BeAg₂SnTe₄ (#121) by HSE06 (remark: doubtful: it includes the strain energy of another functional's geometry) => enthalpy of formation -0.26 eV/atom
Cu₂ZnSiSSe₃ (#8) by WC => hole effective mass (harmonic mean over directions) 0.257 mₑ
PF5 (P63/mmc) by LDA => cell volume per atom 11.6 Å³/atom
Ca₄CoCuAg₂N₂ (#139), in the unit cell of Sr₄CoCuAg₂N₂ by SevenNet-l3i5 (machine-learned potential) => minimum optical phonon frequency ω_min at the Γ point (imaginary modes negative) -119.3 1/cm
Sr₂RhAg (#123) by PET-OMAD-S (machine-learned potential) => enthalpy of formation -0.13 eV/atom
K2NaIrH6 (Fm-3m), +0.8% biaxial strain in the (110) plane by GGA-PBEsol => cell volume per atom 12.9 Å³/atom
TaRhNiAu (#119) by optB88-vdW => minimum optical phonon frequency ω_min at the Γ point (imaginary modes negative) 92.92 1/cm
BiSBr (#11), (100) plane strained biaxially by +1.6%, remaining dimensions unchanged by r²SCAN+D3(BJ) => minimum optical phonon frequency ω_min at the Γ point (imaginary modes negative) 37.29 1/cm
CdSnSeTe (#160) by r²SCAN => hole effective mass (harmonic mean over directions) 0.333 mₑ
NbGe₂ (#70) by HSE06 => enthalpy of formation -0.37 eV/atom [measured: NbGe2 (hexagonal, P6222): formation enthalpy = -87.1 kJ/mol (298 K, derived from disproportionation temperature and thermodynamic data)]
MgCd₃Se₃Te (#156) by evGW0@r²SCAN => calculated min. direct gap 1.433 eV
PbAt2 (P63mc), -1.2% uniaxial strain along [11-20] by LDA => cell volume per atom 41.4 Å³/atom
CuSi₂P₃ (#44), under 9 GPa by r²SCAN (remark: without LO-TO splitting) => ω_max(Γ) 575 1/cm
MnCu₄In (#216), +1% [110] uniaxial strain by GGA-PBEsol => cell volume per atom 13.5 Å³/atom
r-BN (R3m), at 4.5 GPa by rev-vdW-DF2 (remark: without LO-TO splitting) => ω_max(Γ) 1362 1/cm [measured: BN (rhombohedral, ABC stacking, R3m) at ambient pressure: highest zone-centre phonon = 1366 cm⁻¹ (powder, Raman spectroscopy)]
Ca2SnO4 (Pbam), at 9 GPa by GGA-PBEsol => cell volume per atom 12.1 Å³/atom [measured: Ca2SnO4 (Pbam) at ambient pressure: volume = 13.02 Å³/atom (diffraction)]